r2SCAN+rVV10 predicts that BOF [Cmc21] has a formation enthalpy of -2.8 eV per atom. As measured, B3O3F3 (phase not stated) has a formation enthalpy of -2454 kJ/mol (298.15 K, solution calorimetry). HSEsol predicts that TlBaPO4 [P-3m1] has a calculated energy gap of 5.0 eV. DFT-PBE predicts that Bi2O3 [C2] has a net magnetic moment μ of 0.0 μB/atom. hybrid DFT (HSE06) gives PH4Br [P4/nmm] a calculated direct band gap of 5.43 eV. hybrid DFT (HSE06) gives CsLuCdTe3 [Cmcm] a calculated direct band gap of 2.27 eV. DFT (r2SCAN) predicts that Sr3Rh2Si3O12 [Ia-3d] has a calculated energy gap of 2.1 eV. hybrid DFT (HSE06) gives K3BSe3 [R3m] a net magnetic moment μ of 0.0 μB/atom. r2SCAN+U predicts that Fe2Mo3O12 [Imm2] has a highest magnetic moment on any atom of 4.01 μB, a magnetic polarization J of 0.00 T and an energetic preference for ferromagnetism over the lowest-lying alternative ordering of -4 meV per magnetic atom. Measurements on Fe2Mo3O12 (P21/c) find an ordered moment of 4.34 μB (for Fe, neutron diffraction). r2SCAN+U gives Fe2O3 [P21/m] a volume of 12 Å³ per atom. In the lab, Fe2O3 (R-3c) shows a volume of 10.04 Å³/atom (diffraction). r2SCAN+rVV10 gives TlCaAgTe2 [I-4m2] a formation enthalpy of -0.7 eV per atom. DD-r2SCANH with spin-orbit coupling predicts that Na3CuC4 [I-4m2] has a DD-r²SCANH Eg(min. direct) − Eg(fundamental) of 0.12 eV. DFT (r2SCAN) gives NaInTe2 [I4/mcm] a crystallographic density Dx of 5.13 g cm⁻³, an energy relative to the most stable decomposition products of 7 meV per atom and an E_coh of 2.75 eV per atom. r2SCAN+U predicts that Bi2Ni6O11 [P-1] has a calculated direct band gap of 0.46 eV. DFT (r2SCAN) gives NiCo2FeSe4 [I-4] a highest magnetic moment on any atom of 3.33 μB, a magnetic polarization J of 0.00 T, an absolute spin polarisation at the Fermi level of 100 % and an energetic preference for ferromagnetism over the lowest-lying alternative ordering of -103 meV per magnetic atom. DFT (r2SCAN) predicts that BaSrRu2O6 [I4/mmm] has a net magnetic moment μ of 0.4 μB/atom. r2SCAN+rVV10 predicts that Tl4V2O7 [P-3m1] has a volume of 18 Å³ per atom. Experimentally, it has a volume of 18.17 Å³/atom (293 K, diffraction). hybrid DFT (HSE06) predicts that K2CN2 [C2/m] has a calculated direct band gap of 4.61 eV. PBE+U gives Rb3NiPd2F9 [P-3m1] a calculated direct band gap of 1.04 eV. r2SCAN+rVV10 gives ScBe3P3 [P63/mmc] a calculated energy gap of 0.0 eV. DFT (r2SCAN) predicts that Cu6TaVS8 [F-43m] has a formation enthalpy of -0.7 eV per atom. r2SCAN+rVV10 gives vimsite (CaH4B2O6) a volume of 8 Å³ per atom. In the lab, it shows a volume of 8.18 Å³/atom (diffraction). hybrid DFT (HSE06) predicts that K3Ag3Sb2 [I-43m] has a calculated energy gap of 0.8 eV. DFT-PBE predicts that CrBO3 [C2/c] has a calculated energy gap of 1.7 eV. DFT (r2SCAN) predicts that Li2AgLuCl6 [C2/m] has a formation enthalpy of -2.0 eV per atom.